Simulation summary

OFR2 gives BaCdCu₄O₆ (space group C2/m) a theoretical bandgap energy of 0.00 eV. HSE gives CaIr2Zn4 (space group I4/mmm) a theoretical bandgap energy of 0.00 eV. HSE predicts that the (100) face of AgZnPS₄ (space group I4̄) (d_slab = 5.7 Å) has a theoretical bandgap energy of 3.62 eV. Experiment gives bulk AgZnPS4 (Pna21) a band gap of 2.76 eV (powder, optical gap). r²SCAN predicts that InGa₂Al₂Sb₅ (space group Cm) has a theoretical bandgap energy of 0.85 eV. HSE gives the (11-20) surface of ZrTiAs2 (space group P63mc) (7.4 Å film) a theoretical bandgap energy of 0.00 eV. HISS predicts that the (112̄0) face of Hf₄InGaN₂ (space group P6̄m2) (d_slab = 6.4 Å) has a theoretical bandgap energy of 0.00 eV. GGA-PBEsol gives the (100) face of Hf₂Zn (space group I4/mmm) (d_slab = 8.0 Å) a theoretical bandgap energy of 0.00 eV. r²SCAN gives the (110) surface of MgCu5 (space group C2/m) (10.0 Å film) a theoretical bandgap energy of 0.00 eV.